| crystal | symmetry | theory | remark | result | measured |
|---|---|---|---|---|---|
| MnAu2Sn6 | Immm | DFT (r2SCAN) | - | nearest neighbours (Au–Sn) 2.84 Å; nearest neighbours (Mn–Sn) 2.85 Å | - |
| orthorhombic Cs2CeO3 | Cmc2_1, no. 36 | DFT (r2SCAN) | - | energy above hull 0.0 meV/atom; cohesive energy 4.83 eV/atom; density 5.22 g/cm³ | - |
| monoclinic Mn15CrO32 | C2/m, no. 12 | r2SCAN+U | - | electrons per atom (filled shells, Mn 3d) 4.8; band centre from the valence band top (filled shells, Mn 3d) -3.96 eV; electrons per atom (filled shells, Cr 3d) 3.9; band centre from the valence band top (filled shells, Cr 3d) -2.76 eV; electrons per atom (filled shells, O 2p) 4.8; band centre from the valence band top (filled shells, O 2p) -2.94 eV | - |
| Na2In2GeSe6 | Cc | r2SCAN+rVV10 | - | volume 28.4 Å³ per atom | volume = 28.33 Å³/atom (293 K, diffraction) |
| triclinic Ti6O7 | P-1, no. 2 | r2SCAN+U | - | resistivity times mean free path along worst axis 218 ×10⁻¹⁶ Ω m² | - |
| tetragonal BaCa5Mg4 | P4/mmm, no. 123 | DFT (r2SCAN) | - | mean Bader basin volume (Ba) 46.3 Å³; mean Bader basin volume (Ca) 23.9 Å³; mean Bader basin volume (Mg) 47.7 Å³ | - |
| rhombohedral K2Pd3Tl | R-3m, no. 166 | DFT (r2SCAN) | - | colour CIELAB (L*) 76; colour CIELAB (a*) 1; colour CIELAB (b*) -2; colour CIELAB (C*) 3 | - |
| tetragonal La5RhSe4 | I4/mmm, no. 139 | r2SCAN+rVV10 | - | interband ε2 (3 eV) 6.0; interband ε2 (5 eV) 8.4 | - |
| orthorhombic Ca2Rh3Ga5 | Ibam, no. 72 | DFT (r2SCAN) | - | permittivity at 633 nm (ε1) -3.9; permittivity at 633 nm (ε2) 18 | - |
| rhombohedral KBaY(BO3)2 | R3m, no. 160 | hybrid DFT (HSE06) | - | theoretical band gap 5.79 eV | - |
| rhombohedral K4TlY3O8 | R-3m, no. 166 | DFT (r2SCAN) | - | distance to the next valence band 0.20 eV | - |
| orthorhombic In3Ga4Sn4 | Amm2, no. 38 | DFT (r2SCAN) | - | nearest neighbours (Ga–Ga) 2.72 Å; nearest neighbours (Ga–Sn) 2.90 Å; nearest neighbours (In–Ga) 3.03 Å | - |
| cubic CaYIr | F-43m, no. 216 | DFT (r2SCAN) | - | absorption of a small sphere in water (400 to 700 nm) 22 μm²/μm³; absorption of a small sphere in water (700 to 1350 nm) 4.5 μm²/μm³ | - |
| LaRhPdGa2 | P4/nmm | DFT (r2SCAN) | - | shear modulus 34.6 GPa; Young's modulus 94.5 GPa; Poisson ratio 0.36; density 8.45 g/cm³; hydrostatic bulk modulus 116 GPa; universal anisotropy index 0.02 | - |
| Ba2ThI8 | C2/m | r2SCAN+rVV10 | - | nearest neighbours (Th–I) 3.00 Å; nearest neighbours (Ba–I) 3.38 Å | - |
| La4As2TeS | Imma | r2SCAN+rVV10 | - | interband ε2 (0.5 eV) 8.0; interband ε2 (0.75 eV) 3.6; interband ε2 (1 eV) 1.6; interband ε2 (1.25 eV) 0.81; interband ε2 (1.5 eV) 0.56; interband ε2 (2 eV) 1.5 | - |
| cubic MgAuGe | F-43m, no. 216 | DFT (r2SCAN) | - | shear modulus 27.2 GPa; Young's modulus 73.6 GPa; Poisson ratio 0.35; density 8.22 g/cm³; hydrostatic bulk modulus 83.1 GPa; universal anisotropy index 0.41 | - |
| monoclinic CsAuH4 | C2/c, no. 15 | hybrid DFT (HSE06) | - | theoretical least direct gap 5.05 eV; theoretical band gap with spin-orbit coupling 4.71 eV; theoretical least direct gap with spin-orbit coupling 4.94 eV | - |
| monoclinic La4SiSI2 | P2/m, no. 10 | hybrid DFT (HSE06) | - | theoretical band gap with spin-orbit coupling 0.00 eV | - |
| monoclinic Sr4SbI5 | C2/m, no. 12 | r2SCAN+rVV10 | - | gap slope with pressure -126 meV/GPa; theoretical gap slope with log volume 2.18 eV; theoretical least direct gap slope with log volume 2.09 eV; hydrostatic bulk modulus 17.2 GPa | - |
| rhombohedral RhIr | R-3m, no. 166 | DFT (r2SCAN) | metallic, and in good metals electrons carry most of the heat | electronic thermal conductivity by Wiedemann Franz at 300 K 130 W/(m K); bulk over shear modulus 1.64; longitudinal sound speed 5.86 km/s; transverse sound speed 3.40 km/s; mean sound speed 3.77 km/s; Debye temperature 467 K; minimum lattice thermal conductivity 1.2 W/(m K) | - |
| monoclinic RbAu(N3)4 | C2/c, no. 15 | r2SCAN shifted to the HSE06 gap | - | refractive index at long wavelengths 2.04; electronic permittivity 4.18; refractive index at 589 nm 2.21; birefringence at long wavelengths 0.758; birefringence at 589 nm 0.980; onset of direct absorption at 1 per μm 2.74 eV | - |
| rhombohedral MgGa2Se4 | R-3m, no. 166 | r2SCAN+rVV10 | - | nearest neighbours (Ga–Se) 2.31 Å; nearest neighbours (Mg–Se) 2.65 Å | - |
| cubic ScMnRh2 | Fm-3m, no. 225 | DFT (r2SCAN) | - | interband ε2 (0.5 eV) 26; interband ε2 (0.75 eV) 26; interband ε2 (1 eV) 30; interband ε2 (1.25 eV) 32; interband ε2 (1.5 eV) 32; interband ε2 (2 eV) 21 | - |